Computed values

Q: What does PBEsol give for YInN2 [P3m1]?
A: The volume is 16.5 Å³ per atom.

Q: What does PBEsol give for trigonal AuCuSn₂ [#164]?
A: The volume is 20.3 Å³ per atom.

Task: estimate the PBE+D3(BJ) result for monoclinic BiSb₃Se₂S₄ [#8].
Answer: volume 24.9 Å³ per atom

Q: What does r²SCAN give for orthorhombic LaWB₄ [#65]?
A: The volume is 11.6 Å³ per atom.

Q: What does PBEsol give for orthorhombic Li₃NbTe₂S₂ [#35]?
A: The volume is 30.7 Å³ per atom.

Q: What does r2SCAN+D3(BJ) give for monoclinic iridium(III) bromide (IrBr₃) [#12]?
A: The volume is 26.4 Å³ per atom.
Experimentally, it has a volume of 25.96 Å³/atom (diffraction).

Q: What does PET-OMat-S (machine-learned potential) give for NiAs-type vanadium phosphide?
A: The volume is 13.3 Å³ per atom.
When it is measured, the volume is 13.62 Å³/atom (diffraction).

Task: estimate the PBE result for rutile-type calcium bromide [#136].
Answer: volume 34.5 Å³ per atom
Experiment gives CaBr2 (Pnnm) a volume of 32.74 Å³/atom (diffraction).

Task: estimate the optB88-vdW result for tetragonal ordered Al₀.₅Ga₀.₅P [#115].
Answer: volume 21.3 Å³ per atom

Task: estimate the r²SCAN result for orthorhombic ordered Ge₀.₅Si₀.₅O₂ [#22].
Answer: volume 9.5 Å³ per atom

Q: What does PET-MAD-S 1.6 (machine-learned potential) give for monoclinic Zn₂Cd₄Se₃Te₃ [#8]?
A: The volume is 29.7 Å³ per atom.

Task: estimate the PET-OMat-S (machine-learned potential) result for B2 CoGa.
Answer: volume 12.0 Å³ per atom
Measurements on it find a volume of 11.92 Å³/atom (diffraction).

Q: What does r²SCAN give for orthorhombic Al₂InGaTe₄ [#23]?
A: The volume is 29.9 Å³ per atom.

Q: What does PET-OMat-S (machine-learned potential) give for monoclinic GaAl₂BP₄ [#6]?
A: The volume is 18.4 Å³ per atom.

Q: What does PBE give for CoAg [R-3m]?
A: The volume is 14.6 Å³ per atom.

Task: estimate the PBE result for monoclinic V₂TaNbO₈ [#6].
Answer: volume 11.3 Å³ per atom